Relaxed structures from a DFT study of Mo on Ba's site in BaTiO3 (R3m)

They can include metastable forms and reference structures, such as a clean host or a free molecule. Learned potentials proposed many of the starting structures, and made any amorphous part.

A periodic cell (Ba11MoO36Ti12, charge +4), relaxed in r2SCAN with forces of up to 0.11 eV/Å left:
60
Lattice="-5.6797 6.5584 -4.6628 2.8399 8.198 4.6628 5.6797 6.5584 -4.6628" pbc="T T T"
O -2.836 9.735 -6.916
O 2.882 9.773 -6.922
O 1.449 12.186 -6.912
O 1.4 17.091 -6.94
O -1.431 12.084 -6.79
Ti -0.061 12.876 -5.86
Ti 2.725 8.32 -5.824
O -1.395 13.896 -4.678
O 1.456 13.968 -4.653
Mo 5.302 7.371 -4.612
O -1.428 8.998 -4.571
O 1.377 9 -4.616
Ba -2.893 11.419 -4.612
O 0.018 11.44 -4.601
Ba 2.809 11.487 -4.626
O 4.265 13.957 -4.609
O 2.797 16.415 -4.588
O 4.182 9.091 -4.519
O 2.716 20.466 -4.513
O 3.135 6.617 -4.368
Ti -0.061 9.707 -3.569
Ti 2.771 14.751 -3.599
Ti 5.571 10.068 -3.365
Ti 2.7 5.079 -3.289
O 5.478 7.88 -2.691
Ba -2.947 8.115 -2.388
O -1.265 15.439 -2.373
Ba 2.834 17.984 -2.357
Ba -0.015 3.319 -2.346
O -0.001 8.178 -2.271
O -1.376 10.557 -2.303
O -2.797 12.908 -2.299
Ba 0.041 13.071 -2.345
O 2.883 13.087 -2.272
O 1.475 15.538 -2.282
O -1.374 5.764 -2.218
O 1.421 5.767 -2.224
Ba 2.773 8.257 -2.225
O 1.492 10.666 -2.229
O 4.312 10.659 -2.216
Ba 5.754 13.218 -2.224
O 4.406 15.557 -2.216
Ti -2.579 11.396 -1.291
Ti -0.008 16.263 -1.333
Ti -0.156 6.617 -1.155
Ti 2.725 11.546 -1.186
O 1.115 1.986 -0.12
Ba 5.656 9.815 0.016
O -1.28 12.105 0.001
Ba 2.824 14.721 0
O 0.014 4.898 0.103
Ba 0.078 9.79 0.055
O 1.516 12.277 0.059
O 4.537 12.384 0.1
O 0.073 14.648 0.054
O 1.469 7.414 0.185
O 2.879 9.775 0.176
Ti 2.963 8.125 1.085
Ti -0.138 13.148 1.081
O 1.707 9.048 2.91

A periodic cell (Ba11MoO36Ti12, charge +4), relaxed in r2SCAN:
60
Lattice="-5.6797 6.5584 -4.6628 2.8399 8.198 4.6628 5.6797 6.5584 -4.6628" pbc="T T T"
Mo 0.629 13.055 -8.474
Ba -0.009 9.841 -6.99
O 2.74 9.909 -7.027
O 1.521 12.48 -6.943
O 0.085 14.645 -6.879
O -2.874 9.793 -6.835
Ti 0.071 13.246 -5.489
Ba 0.003 6.563 -4.652
O -0.025 11.476 -4.706
O -1.449 13.858 -4.656
O 1.312 9.04 -4.604
O 4.105 8.997 -4.605
Ba -2.826 11.47 -4.631
Ba 2.877 11.47 -4.611
O 4.202 13.923 -4.588
Ba -0.022 16.383 -4.597
O -2.893 6.534 -4.473
O -4.701 8.227 -4.523
O -1.532 9.029 -4.547
O 1.375 13.93 -4.472
O 2.832 16.395 -4.527
Ti 0.085 9.801 -3.524
Ti 2.983 14.846 -3.492
Ti 5.57 9.821 -3.414
Ti -2.547 4.894 -3.346
O 4.703 5.993 -3.125
O -4.245 10.561 -2.356
Ba 5.648 13.107 -2.382
O -1.427 15.483 -2.361
O -1.332 5.66 -2.263
O 1.509 5.749 -2.266
O 0.016 8.173 -2.289
Ba 2.882 8.16 -2.296
O 1.406 10.635 -2.306
O 4.276 10.57 -2.283
O 4.217 15.571 -2.291
Ba 0.052 3.189 -2.233
Ba -2.709 8.294 -2.196
O 2.836 13.003 -2.209
Ba -0.056 13.12 -2.189
O 1.373 15.568 -2.168
O -1.475 10.784 -2.11
Ti -2.994 11.552 -1.313
Ti 0.187 6.603 -1.201
Ti 2.775 11.471 -1.197
Ti 0.105 16.357 -1.155
Ti 5.798 16.283 -1.091
O 1.348 7.327 0.007
Ba 0.027 9.818 0.036
O 6.9 12.16 -0.023
O 1.373 12.255 0.044
O -1.933 13.071 0.041
O 5.535 14.715 -0.037
O 0.068 4.683 0.07
O 2.812 9.757 0.07
O 4.207 12.261 0.082
Ti 5.608 13.057 0.952
Ti 2.861 8.272 1.295
O 2.709 6.504 2.273
O 1.381 9.03 2.383

A periodic cell (Ba11MoO36Ti12, charge +4), relaxed in r2SCAN with forces of up to 0.15 eV/Å left:
60
Lattice="-5.6797 6.5584 -4.6628 2.8399 8.198 4.6628 5.6797 6.5584 -4.6628" pbc="T T T"
Mo 0.72 13.265 -8.461
Ba 0.016 9.863 -6.974
O 2.779 9.868 -6.969
O 0.141 14.53 -6.961
O 1.453 12.459 -6.923
O -2.844 9.855 -6.844
Ti -2.742 8.258 -5.853
Ti 2.966 8.119 -5.751
Ti 0.118 13.213 -5.426
O -0.03 11.485 -4.684
O -1.418 13.882 -4.674
Ba -0.038 6.572 -4.639
O 4.085 8.997 -4.62
O 1.303 9.053 -4.594
Ba 2.895 11.483 -4.618
O 4.221 13.942 -4.573
Ba 0.012 16.39 -4.623
O -3.089 6.551 -4.486
O -1.551 9.024 -4.534
Ba -2.821 11.498 -4.536
O 1.402 13.946 -4.451
O 2.831 16.4 -4.504
O 4.788 6.054 -3.573
Ti 0.094 9.788 -3.485
Ti 3.01 14.864 -3.465
Ti -2.637 4.811 -3.367
Ti 5.662 9.931 -3.426
O 7.049 10.547 -2.402
Ba 5.697 13.132 -2.374
Ba 0.037 3.238 -2.25
O -1.408 5.707 -2.318
O 1.514 5.757 -2.268
O 0.024 8.195 -2.286
Ba 2.903 8.162 -2.312
O 1.416 10.643 -2.301
O 4.267 10.583 -2.272
O -1.424 15.55 -2.348
O 4.22 15.592 -2.28
O 2.848 13.019 -2.198
Ba -0.022 13.149 -2.169
O 1.361 15.601 -2.152
Ba -2.682 8.356 -2.142
O -1.467 10.806 -2.1
Ti 0.184 6.586 -1.187
Ti 2.817 11.46 -1.228
Ti -2.802 11.726 -1.103
O 0.031 4.777 0.021
O 1.365 7.326 0
Ba 0.033 9.826 0.037
O 6.904 12.151 -0.045
O 5.465 14.716 -0.041
O 1.026 1.907 0.143
O 2.821 9.769 0.071
O 1.36 12.274 0.058
O 4.204 12.255 0.085
O -1.684 12.711 0.153
Ti 5.59 13.085 0.912
Ti 2.87 8.319 1.313
O 2.765 6.566 2.354
O 1.395 9.039 2.375

A periodic cell (Ba11MoO36Ti12, charge +2, atomic moments summing to 1.8 μB), relaxed in r2SCAN with forces of up to 0.13 eV/Å left:
60
Lattice="-5.6797 6.5584 -4.6628 2.8399 8.198 4.6628 5.6797 6.5584 -4.6628" pbc="T T T"
O 1.299 12.318 -7.019
Ba -0.015 9.769 -6.879
O -2.814 9.87 -6.872
O 2.849 9.875 -6.913
Ti 3.017 8.189 -5.784
Ti 0.045 13.284 -5.831
O 2.758 6.615 -4.69
Ba 2.83 11.514 -4.65
O 1.357 13.899 -4.673
Ba 0.007 6.603 -4.64
O 4.245 9.036 -4.619
O 1.365 9.063 -4.566
O -0.083 11.438 -4.624
O 4.224 13.964 -4.606
O 2.764 16.373 -4.623
O -1.469 8.969 -4.542
O 1.474 18.961 -4.545
Mo 3.115 20.448 -4.297
Ti 2.815 5.032 -3.578
Ti 5.72 9.823 -3.581
Ti 0.011 9.871 -3.571
Ti 2.957 14.792 -3.481
Ti -2.725 4.873 -3.389
O 4.521 5.912 -2.734
O -1.478 5.793 -2.356
Ba 0.039 3.366 -2.311
O 1.512 5.802 -2.271
Ba -2.853 8.196 -2.344
Ba 2.867 8.252 -2.328
O 1.411 10.716 -2.268
O 4.197 10.736 -2.259
O 2.815 13.146 -2.279
Ba -0.034 13.166 -2.303
Ba 5.726 13.159 -2.299
O 4.198 15.586 -2.346
O 0.004 8.187 -2.207
O 5.694 8.329 -2.221
O -1.471 10.745 -2.237
O 1.307 15.58 -2.18
O -2.772 13.347 -1.756
Ti 2.828 11.52 -1.291
Ti -2.858 11.395 -1.192
Ti -0.046 16.465 -1.224
Ti 0.105 6.665 -1.099
O -0.041 4.933 0.033
Ba 2.846 4.946 0.018
O 4.188 7.375 0.039
Ba 0.006 9.881 0.02
Ba 5.69 9.916 0.012
O -0.628 14.64 0.041
O 1.379 2.565 0.062
O 1.398 7.362 0.097
O 2.803 9.85 0.068
O 1.346 12.395 0.051
O 4.322 12.364 0.077
O -1.537 12.226 0.23
Ti 2.905 8.378 1.195
O 1.382 9.1 2.344
O 4.246 9.156 2.26
O 1.44 4.23 2.357

A periodic cell (Ba11MoO36Ti12, charge +2, atomic moments summing to 1.8 μB), relaxed in r2SCAN with forces of up to 0.13 eV/Å left:
60
Lattice="-5.6797 6.5584 -4.6628 2.8399 8.198 4.6628 5.6797 6.5584 -4.6628" pbc="T T T"
O -2.876 9.781 -6.954
O 1.454 12.236 -6.992
O 1.402 17.092 -7.036
O -1.396 12.126 -6.845
Ti 2.695 8.351 -5.865
Ti -0.133 13.001 -5.878
O 1.433 8.967 -4.67
Ba 2.79 11.509 -4.652
O -1.388 13.904 -4.722
O 1.444 13.967 -4.675
O 1.471 18.757 -4.675
Mo 5.189 7.381 -4.649
O -1.452 9.031 -4.607
O 4.228 9.085 -4.647
O 0.031 11.444 -4.634
O 2.892 16.327 -4.606
O 3.339 6.595 -4.458
Ti -3.002 5.01 -3.558
Ti 2.737 14.776 -3.585
Ti -0.168 9.847 -3.509
Ti 2.789 4.894 -3.424
Ti 5.63 10.043 -3.439
O 5.526 7.914 -2.671
Ba -0.029 3.353 -2.377
Ba -2.94 8.189 -2.377
Ba -0.012 13.085 -2.356
O -1.244 15.48 -2.418
O -1.388 5.76 -2.289
O 1.504 5.758 -2.347
O 0 8.17 -2.299
Ba 2.762 8.239 -2.279
O -1.375 10.606 -2.332
O 4.314 10.636 -2.306
O 1.479 10.657 -2.278
O -2.802 13.011 -2.322
O 2.872 13.079 -2.311
Ba 5.723 13.187 -2.268
O 1.478 15.551 -2.312
Ba 2.786 18.001 -2.345
O 4.414 15.53 -2.248
Ti -0.096 16.301 -1.27
Ti -0.147 6.624 -1.202
Ti 2.714 11.561 -1.208
Ti -2.852 11.634 -1.106
O 1.155 2.111 -0.151
O 0.032 4.904 0.033
Ba 2.784 4.916 0.024
O -1.39 7.348 0
Ba -0.016 9.847 -0.014
Ba 5.677 9.852 -0.024
O -1.396 12.268 0.008
O 1.463 12.281 -0.013
O 4.362 12.407 0.04
O 0.041 14.708 0.014
Ba 2.803 14.761 -0.008
O 1.462 7.455 0.138
O 2.878 9.81 0.115
Ti 2.859 8.223 1.126
O 0.011 11.437 2.336
O 1.793 9 2.698

A periodic cell (Ba25MoO78Ti26, charge +3, atomic moments summing to 0.9 μB), relaxed in r2SCAN with forces of up to 0.17 eV/Å left:
130
Lattice="-2.8399 11.4772 -4.6628 -8.5196 -1.6396 -9.3255 -5.6797 6.5584 9.3255" pbc="T T T"
O -9.914 4.108 -11.572
O -9.903 9.037 -11.57
Ti -11.343 9.884 -10.661
Ba -8.549 8.205 -9.33
O -8.511 3.278 -9.236
O -9.956 5.757 -9.236
O -11.34 8.173 -9.213
O -12.797 10.713 -9.228
O -9.891 10.697 -9.241
O -14.206 13.123 -9.227
Ti -8.492 1.599 -8.268
Ti -11.354 6.568 -8.269
Ti -8.648 11.557 -8.164
Ba -5.839 9.771 -7.051
Ba -8.527 4.905 -7.001
Ba -11.369 9.868 -7.008
O -8.506 0.03 -6.89
O -9.978 2.485 -6.905
O -11.377 4.899 -6.892
O -5.652 4.923 -6.907
O -9.927 7.387 -6.877
O -7.119 7.365 -6.929
O -8.536 9.793 -6.896
O -12.755 12.331 -6.901
O -9.91 12.293 -6.945
O -7.066 2.526 -6.848
Ti -11.344 3.278 -5.93
Ti -5.684 3.305 -5.915
Ti -8.59 8.196 -5.894
Ti -11.455 13.201 -5.85
Ba -8.53 1.678 -4.654
Ba -11.347 6.573 -4.652
O -3.993 9.409 -4.677
O -5.251 11.524 -4.689
O -9.913 4.137 -4.57
O -4.215 4.157 -4.551
Ba -5.709 6.551 -4.643
O -12.769 9.028 -4.587
O -9.938 9.018 -4.559
O -6.938 9.105 -4.618
O -11.34 11.426 -4.566
Ba -14.19 11.508 -4.641
Ba -8.558 11.483 -4.632
O -12.726 13.928 -4.61
O -15.534 14.028 -4.627
O -5.651 1.635 -4.545
O -7.121 4.16 -4.543
O -8.517 6.569 -4.546
Ti -8.545 4.934 -3.581
Ti -11.376 9.864 -3.562
Ti -14.275 14.852 -3.558
Ti -2.826 4.856 -3.526
Ti -5.718 9.837 -3.42
O -7.007 10.699 -2.365
Ba -11.386 3.312 -2.284
Ba -5.717 3.301 -2.309
O -2.815 3.269 -2.28
Ba -14.188 8.192 -2.283
Ba -8.511 8.221 -2.312
O -5.6 8.244 -2.345
Ba -2.805 8.249 -2.334
O -12.78 10.649 -2.257
Ba -11.402 13.137 -2.32
O -8.502 13.093 -2.256
Ba -5.64 13.133 -2.34
O -4.196 0.815 -2.213
O -8.515 3.272 -2.239
O -10.088 5.735 -2.224
O -7.073 5.809 -2.212
O -4.276 5.777 -2.24
O -11.45 8.066 -2.232
O -9.894 10.652 -2.232
O -4.214 10.696 -2.189
O -14.194 13.07 -2.239
O -12.733 15.556 -2.234
O -13.226 5.491 -1.226
Ti -5.647 6.513 -1.219
Ti -14.208 11.464 -1.25
Ti -8.602 11.561 -1.164
Ti -2.964 1.719 -1.146
Ti -11.228 6.651 -0.998
O -1.309 2.474 0.016
Ba -8.497 4.942 0.018
Ba -2.818 4.935 0.022
O -9.913 7.415 0.044
Ba -11.355 9.882 0.023
Ba -5.644 9.881 0.007
Ba -8.526 14.742 0.014
O -12.738 17.203 0.025
O -4.174 2.407 0.055
O -7.026 2.47 0.071
O -5.64 4.917 0.054
O -7.101 7.438 0.088
O -4.239 7.413 0.072
O -8.475 9.828 0.081
O -12.729 12.316 0.088
O -9.896 12.303 0.051
O -7.069 12.322 0.072
O -11.333 14.709 0.09
O -11.185 4.931 0.185
O -12.682 7.531 0.185
Ti -11.439 13.145 1.127
Ti -5.659 13.155 1.054
Ti -5.79 3.336 1.196
Ti -8.402 8.282 1.156
O -7.053 4.074 2.34
Ba -5.659 6.578 2.285
Ba -8.515 11.487 2.343
O -4.243 4.119 2.429
O -8.525 6.532 2.375
Ba -11.378 6.605 2.381
O -7.108 9.018 2.423
O -4.312 9.043 2.44
O -9.952 9.052 2.423
O -5.694 11.456 2.435
O -7.139 14.007 2.416
O -8.643 16.486 2.409
O -9.922 13.996 2.467
Ti -5.628 9.897 3.44
Ti -8.668 4.991 3.451
Ti -8.51 14.627 3.505
Mo -9.058 17.742 3.844
O -7.093 5.727 4.621
Ba -8.569 8.223 4.666
O -8.534 13.199 4.747
O -4.281 5.789 4.838
O -5.683 8.185 4.828
O -7.133 10.707 4.759
Ti -5.805 6.503 5.578
O -7.093 7.239 7.06

A periodic cell (Ba11MoO36Ti12, charge +4), relaxed in HSE06 with forces of up to 0.14 eV/Å left:
60
Lattice="-5.6797 6.5584 -4.6628 2.8399 8.198 4.6628 5.6797 6.5584 -4.6628" pbc="T T T"
Ba 0.109 9.906 -6.979
O -1.442 12.317 -6.886
O 1.438 12.378 -6.866
O 0.05 14.842 -6.865
O -2.912 9.781 -6.839
Ti 0.063 13.196 -6.059
O -3.084 6.655 -4.666
Ba 0.088 6.62 -4.638
O 2.778 6.556 -4.612
O -1.54 8.979 -4.588
O 1.363 9.064 -4.584
O 4.235 9.162 -4.56
O 0.004 11.443 -4.596
Ba -2.757 11.531 -4.644
Ba 2.845 11.525 -4.65
O 1.528 14.025 -4.576
O 4.27 13.96 -4.561
Ba 0.028 16.421 -4.622
O 2.921 16.464 -4.603
O 5.441 6.846 -4.377
Ti 2.947 14.717 -3.58
Ti 3.051 5.048 -3.536
Ti 0.167 9.934 -3.538
Ti 5.394 9.962 -3.385
Ti -2.658 4.871 -3.346
Ba 0.193 13.043 -2.512
O -2.828 3.389 -2.355
Ba 2.85 8.239 -2.359
Ba 0.05 3.295 -2.258
O -1.41 5.762 -2.309
Ba -2.783 8.184 -2.299
O -4.186 10.671 -2.262
O 1.382 10.655 -2.318
O 4.239 10.721 -2.25
O 2.877 13.133 -2.253
Ba 5.746 13.154 -2.303
O 1.483 15.616 -2.284
O 1.391 5.793 -2.228
O 0.009 8.148 -2.212
O -1.466 10.757 -2.223
O 4.344 15.642 -2.244
O -2.783 13.31 -2.062
O -1.475 15.542 -2.043
Ti 0.303 16.44 -1.271
Ti 0.126 6.624 -1.243
Ti -2.849 11.288 -1.202
Ti 5.775 16.262 -1.193
Ti 2.904 11.668 -1.06
Mo -1.971 14.297 -0.663
Ba 0.04 9.876 -0.005
O 4.191 12.304 0.029
O 1.393 12.381 0.034
O -1.473 12.609 0.034
O 0.124 4.777 0.121
O 1.457 7.399 0.09
O 4.222 7.464 0.137
O 2.856 9.86 0.09
O 7.004 12.296 0.126
Ti 2.835 8.27 0.982
O 1.37 9.129 2.374

A periodic cell (Ba11MoO36Ti12, charge +3, net moment 1 μB), relaxed in HSE06 with forces of up to 0.13 eV/Å left:
60
Lattice="-5.6797 6.5584 -4.6628 2.8399 8.198 4.6628 5.6797 6.5584 -4.6628" pbc="T T T"
Ba 0.101 9.916 -6.996
O 1.42 12.389 -6.859
O -2.922 9.787 -6.829
O 0.044 14.866 -6.846
Ti 0.047 13.211 -6.049
O -3.018 6.645 -4.662
Ba 2.836 11.541 -4.657
Ba 0.067 6.624 -4.633
O 2.754 6.567 -4.601
O -1.547 8.989 -4.592
O 1.35 9.067 -4.586
Ba -2.768 11.53 -4.64
O 0 11.453 -4.591
O 1.523 14.03 -4.572
O 4.269 13.959 -4.555
Ba 0.035 16.439 -4.616
O 2.926 16.458 -4.6
O 4.209 9.19 -4.545
O 5.409 6.907 -4.342
Ti 2.942 14.756 -3.598
Ti 3.034 5.056 -3.525
Ti 0.153 9.945 -3.541
Ti -2.695 4.869 -3.384
Ti 5.388 9.967 -3.377
Ba 0.172 13.061 -2.483
O -2.838 3.395 -2.351
Ba 0.038 3.282 -2.266
O -1.417 5.763 -2.302
Ba -2.787 8.188 -2.312
Ba 2.835 8.246 -2.341
O -4.173 10.685 -2.254
O 1.379 10.654 -2.318
Ba 5.767 13.162 -2.296
O 1.491 15.626 -2.29
O 1.382 5.791 -2.224
O 4.223 5.767 -2.209
O 0.007 8.146 -2.209
O -1.451 10.725 -2.239
O 4.243 10.731 -2.242
O 2.871 13.128 -2.238
O 4.335 15.645 -2.241
O -2.775 13.248 -2.105
O -1.448 15.542 -2.103
Ti 0.286 16.418 -1.275
Ti 0.107 6.617 -1.243
Ti -2.803 11.343 -1.227
Ti 5.759 16.274 -1.184
Ti 2.902 11.677 -1.055
Mo -2.004 14.339 -0.614
Ba 0.052 9.869 0.005
O 4.19 12.309 0.04
O 1.406 12.363 0.044
O -1.442 12.539 0.033
O 0.123 4.778 0.123
O 1.463 7.395 0.098
O 4.239 7.45 0.111
O 2.862 9.842 0.1
O 6.989 12.308 0.145
Ti 2.875 8.242 1.014
O 1.355 9.134 2.392

A periodic cell (Ba11MoO36Ti12, charge +2, net moment 2 μB), relaxed in HSE06 with forces of up to 0.15 eV/Å left:
60
Lattice="-5.6797 6.5584 -4.6628 2.8399 8.198 4.6628 5.6797 6.5584 -4.6628" pbc="T T T"
Mo 0.351 12.261 -8.702
O -1.152 12.359 -7.249
O 0.058 14.784 -7.093
O 1.322 12.163 -6.993
Ti -0.004 13.018 -5.632
O 4.241 9.004 -4.701
Ba 2.864 11.41 -4.679
O -0.099 11.461 -4.671
O 1.37 13.842 -4.701
O 4.229 13.92 -4.676
Ba 0 16.312 -4.681
O 2.739 16.375 -4.651
O -3.511 6.436 -4.573
O -1.517 8.886 -4.628
O 1.336 9.03 -4.609
Ba -2.83 11.422 -4.61
O 1.663 19.139 -4.635
Ti 5.73 9.602 -3.571
Ti 0.075 9.669 -3.475
Ti 2.999 14.607 -3.478
O -1.465 5.731 -2.431
O 1.546 5.721 -2.356
Ba -2.855 8.083 -2.359
O -0.003 8.205 -2.368
O 2.845 13.118 -2.37
O 4.214 15.504 -2.392
Ba 2.916 8.116 -2.348
O 1.404 10.642 -2.349
O 4.205 10.663 -2.339
O 7.099 10.693 -2.285
Ba 5.754 13.045 -2.329
Ba -0.016 13.077 -2.254
O 0.085 17.989 -2.315
O -1.477 10.645 -2.228
O 1.283 15.495 -2.179
Ba 2.87 17.841 -2.241
Ti 2.855 11.291 -1.29
Ti -2.851 11.239 -1.181
Ti 5.906 16.269 -1.164
Ti 0.039 16.442 -1.236
Ti 0.132 6.499 -1.088
O -0.02 4.984 -0.107
O 4.245 7.35 -0.078
O 1.372 7.35 -0.063
O 2.821 9.928 -0.078
O 1.382 2.574 -0.019
Ba 0.026 9.779 0
O 4.461 12.311 0.024
O 1.361 12.358 -0.003
Ba 2.892 14.698 -0.029
O 5.631 14.79 -0.048
O -1.536 12.259 0.108
Ti 5.683 13.15 1.081
Ti 0.169 12.971 1.234
Ti 2.94 8.127 1.324
O 4.226 9.042 2.203
O 2.892 6.619 2.272
O 1.399 8.996 2.305
O 0.04 11.432 2.324
Ba 2.921 11.445 2.293

A periodic cell (Ba11MoO36Ti12, charge +1, net moment 3 μB), relaxed in HSE06:
60
Lattice="-5.6797 6.5584 -4.6628 2.8399 8.198 4.6628 5.6797 6.5584 -4.6628" pbc="T T T"
O 1.469 12.219 -6.988
O -2.866 9.742 -6.924
O -1.384 12.144 -6.857
Ti 2.69 8.315 -5.878
Ti -0.163 13.079 -5.933
Mo 5.23 7.368 -4.656
O 1.449 8.948 -4.678
Ba 2.778 11.497 -4.664
O -1.365 13.893 -4.735
O 1.469 13.964 -4.658
O 1.482 18.737 -4.687
O -1.429 9.02 -4.588
O 4.255 9.067 -4.635
O 0.031 11.405 -4.613
O 2.89 16.307 -4.598
O 3.217 6.558 -4.514
Ti 2.709 14.794 -3.583
Ti 2.768 4.99 -3.487
Ti -0.173 9.876 -3.541
Ti 5.653 10.042 -3.436
O 5.585 7.953 -2.566
Ba -0.039 3.351 -2.366
O 1.521 5.747 -2.354
Ba -2.933 8.195 -2.378
O -4.254 10.547 -2.361
Ba -0.034 13.104 -2.371
O -1.254 15.49 -2.402
O -1.363 5.755 -2.268
O 0.022 8.142 -2.272
Ba 2.768 8.248 -2.301
O -1.351 10.593 -2.336
O 4.342 10.627 -2.312
O 1.504 10.659 -2.265
O -2.798 12.987 -2.311
O 2.873 13.056 -2.299
Ba 5.7 13.198 -2.278
O 1.487 15.532 -2.321
O 4.393 15.532 -2.258
Ba 2.77 18.01 -2.342
O 5.695 17.964 -2.315
Ti -0.147 16.357 -1.277
Ti -0.169 6.639 -1.204
Ti 2.702 11.569 -1.215
Ti -2.872 11.636 -1.12
O 1.237 2.17 -0.108
O 0.053 4.885 0.049
Ba 2.794 4.947 0.009
O -1.377 7.336 0.003
Ba -0.038 9.851 -0.025
Ba 5.658 9.868 -0.011
O -1.388 12.249 0.014
O 1.482 12.263 -0.019
O 0.045 14.669 0.041
Ba 2.772 14.769 -0.014
O 2.883 9.795 0.122
O 4.378 12.402 0.05
O 1.483 7.455 0.15
Ti -0.195 13.207 1.096
Ti 2.799 8.267 1.151
O 1.713 8.984 2.616

A periodic cell (Ba11MoO36Ti12, charge -2), relaxed in HSE06 with forces of up to 0.16 eV/Å left:
60
Lattice="-5.6797 6.5584 -4.6628 2.8399 8.198 4.6628 5.6797 6.5584 -4.6628" pbc="T T T"
Mo 0.596 12.681 -8.208
O -1.286 12.256 -7.174
O 0.109 14.654 -7.16
O 2.727 9.899 -6.96
O 1.881 12.683 -6.651
Ti 0.087 13.012 -5.865
O 4.283 9.101 -4.658
Ba -2.823 11.455 -4.711
O 0.035 11.457 -4.68
O 1.394 9.029 -4.583
Ba 2.897 11.442 -4.602
O 4.18 13.972 -4.615
O -3.126 6.66 -4.546
O -1.371 9.093 -4.527
O 1.371 14.018 -4.47
O 2.798 16.343 -4.514
Ti 0.058 9.747 -3.574
Ti 5.655 9.687 -3.616
Ti 2.829 14.736 -3.613
Ti -2.97 4.926 -3.377
O 2.812 3.317 -2.351
Ba 2.888 8.162 -2.386
Ba 5.643 13.063 -2.378
O -1.258 5.764 -2.348
O 1.468 5.831 -2.253
O 0.025 8.269 -2.286
Ba -2.746 8.378 -2.335
O 4.3 10.604 -2.294
O -4.187 10.697 -2.286
O 1.473 10.682 -2.303
Ba -0.038 13.129 -2.319
O 2.858 13.074 -2.268
Ba 2.767 17.909 -2.31
O -1.433 10.81 -2.164
O 4.262 15.581 -2.249
O 1.289 15.583 -2.106
Ti 0.037 6.46 -1.26
Ti -2.874 11.644 -1.301
Ti 2.743 11.498 -1.208
Ti 5.703 16.218 -1.228
Ti -0.195 16.288 -1.218
Ba 5.67 9.826 -0.063
O 1.382 12.282 -0.06
O 1.422 2.638 -0.037
O 0.012 4.996 -0.013
O 1.416 7.449 0.047
O 4.173 7.413 -0.018
O 2.825 9.84 0.034
Ba -0.041 9.863 -0.005
O 6.952 12.253 -0.046
Ba 2.81 14.718 -0.016
O 5.627 14.791 -0.026
O 4.244 12.345 0.071
O -1.679 12.494 0.108
Ti 2.811 8.185 1.014
Ti 5.727 13.009 1.062
O 2.796 6.581 2.283
O 1.324 9.083 2.307
O 4.246 9.07 2.305
Ba 2.785 11.456 2.287

A periodic cell (Ba11MoO36Ti12, charge -2), relaxed in HSE06 with forces of up to 0.13 eV/Å left:
60
Lattice="-5.6797 6.5584 -4.6628 2.8399 8.198 4.6628 5.6797 6.5584 -4.6628" pbc="T T T"
Mo 0.494 12.782 -8.355
O -1.256 12.246 -7.2
O 0.116 14.562 -7.151
O 1.549 12.282 -6.775
Ti 0.024 13.11 -5.705
O 4.161 9.024 -4.741
O 1.345 9.064 -4.6
O -0.058 11.484 -4.581
Ba 2.871 11.451 -4.636
O 4.19 13.998 -4.622
O -3.185 6.664 -4.537
O -1.419 9.075 -4.513
O 1.4 14.007 -4.536
O 2.795 16.377 -4.516
Ti 0.02 9.76 -3.551
Ti 2.903 14.8 -3.565
Ti 5.7 9.821 -3.538
Ti -2.794 4.846 -3.407
O 2.848 3.356 -2.369
O -1.318 5.803 -2.362
Ba 2.907 8.177 -2.391
Ba 5.665 13.111 -2.368
O 1.454 5.831 -2.27
Ba -2.801 8.286 -2.288
O 0.006 8.275 -2.286
O 4.297 10.608 -2.313
O -4.183 10.695 -2.281
O 1.481 10.667 -2.297
Ba -0.023 13.142 -2.316
O 2.86 13.056 -2.295
O 4.215 15.545 -2.303
Ba 2.82 17.928 -2.273
O -1.435 10.764 -2.139
O 1.302 15.59 -2.108
Ti -2.858 11.625 -1.284
Ti 0.057 6.493 -1.246
Ti 2.773 11.531 -1.225
Ti -0.187 16.303 -1.171
Ti 5.844 16.265 -1.155
O 1.433 2.622 -0.078
O -0.019 5.053 -0.053
O 1.427 12.303 -0.077
O 6.965 12.264 -0.06
Ba 2.84 4.902 -0.026
O 1.424 7.446 0.035
O 4.186 7.437 0.012
Ba -0.012 9.853 -0.008
Ba 5.681 9.853 -0.017
O 4.249 12.325 0.04
Ba 2.872 14.757 -0.026
O 5.617 14.779 -0.025
O 2.828 9.831 0.06
O -1.691 12.535 0.125
Ti 2.804 8.225 1.042
Ti 5.754 13.009 1.067
O 2.823 6.562 2.296
O 1.37 9.024 2.312
O 4.258 9.079 2.324
O -0.031 11.454 2.285
Ba 2.838 11.469 2.309

A periodic cell (Ba11MoO36Ti12, charge -2, net moment 2 μB), relaxed in HSE06 with forces of up to 0.12 eV/Å left:
60
Lattice="-5.6797 6.5584 -4.6628 2.8399 8.198 4.6628 5.6797 6.5584 -4.6628" pbc="T T T"
Ba 0.019 9.796 -6.964
O 2.885 9.808 -6.915
O -2.86 9.888 -6.862
O -1.425 12.279 -6.89
O 1.393 12.262 -6.859
O -0.022 14.703 -6.814
Ti -0.05 13.062 -5.966
Ti -2.788 8.254 -5.86
Ti 2.945 8.193 -5.788
Ba 2.826 11.483 -4.672
O 2.81 6.528 -4.56
O 1.333 9.011 -4.576
O 4.073 9.064 -4.559
O -0.038 11.417 -4.565
O -1.467 13.859 -4.591
O 4.202 13.977 -4.585
Ba 0.024 16.381 -4.641
O 2.821 16.402 -4.592
O -1.449 9.02 -4.507
O 1.464 13.956 -4.528
O 1.365 18.82 -4.55
Ti -0.011 9.761 -3.553
Ti 5.62 9.777 -3.49
Ti 2.815 14.694 -3.498
Ba -0.008 3.373 -2.355
Ba 0.05 13.064 -2.357
O -1.324 15.633 -2.45
O -1.442 5.822 -2.32
Ba -2.869 8.137 -2.302
Ba 2.819 8.159 -2.317
O -0.025 8.273 -2.262
O -4.18 10.736 -2.262
O 1.475 10.715 -2.27
O 2.881 13.129 -2.251
Ba 5.709 13.141 -2.313
O 1.362 5.811 -2.231
O -1.463 10.736 -2.206
O 4.256 10.698 -2.219
O 1.512 15.561 -2.233
O 4.417 15.583 -2.247
O -2.722 13.259 -1.975
Ti 0.019 6.509 -1.151
Ti -2.818 11.421 -1.153
Ti 2.837 11.4 -1.212
Mo -2.279 15.059 -0.825
O 1.173 2.237 -0.027
Ba 2.814 4.921 0.015
O -0.058 4.958 -0.016
Ba -0.022 9.8 0.015
O 2.78 9.908 0.003
O -0.311 14.659 -0.017
Ba 2.872 14.722 0.021
O 1.329 7.371 0.071
O 4.3 12.327 0.117
O 1.355 12.369 0.068
O -1.392 12.184 0.179
Ti 2.881 8.179 1.086
Ti -0.071 13.046 1.112
Ti 5.746 13.11 1.066
O 1.626 9.05 2.637
